Measurements on HfB2 (P6/mmm) find a volume of 9.90 Å³/atom (diffraction). hexagonal hafnium diboride was studied in rMS-RPBEl, where its V/N equals 9.9 Å³ per atom.

Within r2SCANh, Li2ZnPbO4 (I-42m) is found to have a calculated Eg^dir of 2.100 eV.

Within AM05, tetragonal AlInCuLiTe4 (I-4) (+3% strain along the [110] axis, no transverse cell relaxation) is found to have a calculated Eg^dir of 1.065 eV.

In the lab, Cu3AsS4 (enargite, Pmn21) shows a formation enthalpy of -179 kJ/mol (298.15 K). Within hybrid DFT (HSE06), cubic Cu3AsS4 (P-43m) is found to have an E_form of -0.28 eV atom⁻¹.

Within DFT (PBEsol), orthorhombic VCdCu2S2Se2 (Fmm2) is found to have a DOS within ~0.2 eV of EF of 0.359 states/eV per atom, a DOS spin polarization near EF of 99.73 % and a largest local spin magnetic moment μ_spin of 1.015 μ_B.

CdHg2ZnTe4 (P-4m2) (+2% biaxial strain in the (110) plane) was studied in evGW0@r2SCAN, where its calculated energy gap equals 0.60 eV.

tetragonal Ca2LiPO (P4/mmm) was studied in DFT (r2SCAN), where its V/N equals 17.3 Å³ per atom.

AgIn2SbS2 (I-4m2) was studied in DFT (r2SCAN), where its V/N equals 28.0 Å³ per atom.

cubic InBiAu (F-43m) was studied in rSCAN, where its V/N equals 26.8 Å³ per atom.

Within DFT (r2SCAN), tetragonal Sn5C3Ge2 (I-4m2) (remark: without LO-TO splitting) is found to have a highest Γ-point phonon frequency of 532 1/cm.

Within BLYP, orthorhombic ZnCu2SiS2Se2 (Fmm2) (-3% isotropic strain within the (001) plane) is found to have a strain energy per atom of 10.78 meV/atom and an avg. in-plane stress (+ = tension) of -2.710 GPa.

Within DFT (r2SCAN), KBeP (P63/mmc) (remark: without LO-TO splitting) is found to have a highest Γ-point phonon frequency of 602 1/cm.

Hg3In3As2PSe3 (Cm) was studied in DFT (PBEsol), where its V/N equals 27.9 Å³ per atom.

Within MACE-MPA-0 (machine-learned potential), rhombohedral Zn2Cd2S3Te (R3m) is found to have a G_Hill of 16.30 GPa, a modulus of elasticity (Hill average) of 43.76 GPa, an elastic stiffness constant C11 of 66.76 GPa, an elastic stiffness constant C12 of 31.63 GPa, an elastic stiffness constant C13 of 31.83 GPa and an elastic stiffness constant C33 of 97.52 GPa.

trigonal Ti2S (P-3m1) (lattice fixed to that of Hf2S) was studied in hybrid DFT (HSE06), where its DOS within ~0.2 eV of EF equals 0.368 states/eV per atom and its mean carrier speed at the Fermi energy equals 3.091 10⁵ m/s.

WO3 (P-421m) (-0.75% biaxial strain in the (100) plane) was studied in DFT (r2SCAN) (remark: doubtful: the cells may differ in a second way, such as a distortion that only some of them made, so their differences needn't come from the stated change), where its strain energy per atom equals -1.349 meV/atom.

Within PET-MAD-S 1.6+D3(BJ) (machine-learned potential), tetragonal Li5PS (P4/mmm) (under uniaxial strain of +1.6% in the [001] direction) is found to have a V/N of 13.8 Å³ per atom.

tetragonal AlNi2Mo (P4/mmm) was studied in DFT (LDA), where its DOS within ~0.2 eV of EF equals 0.805 states/eV per atom and its mean carrier speed at the Fermi energy equals 3.655 10⁵ m/s.

rhombohedral Cu3Ca2Si (R-3m) (lattice fixed to that of Ca2Ir3Si) was studied in MS2, where its DOS within ~0.2 eV of EF equals 0.387 states/eV per atom.

Within DFT (r2SCAN), anti-CdI2-type dititanium oxide is found to have a lowest Γ-point phonon frequency excluding acoustic modes (imaginary reported as negative) of 170.1 1/cm.

Within DFT (r2SCAN), rhombohedral AlAuS2 (R-3m) is found to have an electron effective mass of 0.32 m_e.

Within rVV10, trigonal CdGeSeTe (P3m1) is found to have an E_form of -0.16 eV atom⁻¹.

Within optPBE-vdW, tetragonal Ga2AuLa3 (P4/mmm) is found to have a V/N of 27.2 Å³ per atom.

tetragonal AuY2O2 (I4/mmm) was studied in MACE-MPA-0 (machine-learned potential), where its lowest Γ-point phonon frequency excluding acoustic modes (imaginary reported as negative) equals 29.83 1/cm.

orthorhombic Zn2Li2RbCsO4 (C222) (+2% strain along the [001] axis, no transverse cell relaxation) was studied in DFT (r2SCAN), where its ⟨dNN⟩ equals 2.241 angstrom, its minimum distance from Cs to its nearest neighbors equals 3.219 angstrom and its maximum first-shell bond length around cesium equals 3.840 angstrom.

Within PBEsol+DMFT, tetragonal Pd4Zr3As4 (I-42m) is found to have a largest screened d-shell local moment in the paramagnetic phase of 0.000 μ_B and a max. instantaneous d moment of 0.828 μ_B.

Within PBEsol0, orthorhombic SbInO3 (Pna21) is found to have a calculated energy gap of 4.22 eV.

When unstrained CuAlO2 (delafossite, R-3m) is measured, the highest zone-centre phonon is 767 cm⁻¹ (powder, Raman spectroscopy). Within DFT (PBEsol), 2H delafossite copper aluminum oxide (+1% isotropic strain within the (11-20) plane) (remark: without LO-TO splitting) is found to have a highest Γ-point phonon frequency of 822 1/cm.

tetragonal Sc3BC3 (P4/mmm) was studied in PET-OMAD-S (machine-learned potential), where its V/N equals 12.0 Å³ per atom.

Ti2FeIr2PdAl2 (P-4m2) was studied in DFT (r2SCAN), where its cell parameter a equals 4.216 angstrom, its cell length c equals 6.295 angstrom, its density equals 10.34 g/cm^3 and its ⟨dNN⟩ equals 2.604 angstrom.

Experiment gives LuVO4 (I41/amd) a band gap of 3.8 eV (single crystal). Within PBEsol+DMFT, zircon-type lutetium orthovanadate is found to have a calculated energy gap of 3.85 eV.

Within MS-B86bl, Mg3ZnO4 (Cmmm) (at 2 GPa) is found to have a V/N of 9.6 Å³ per atom.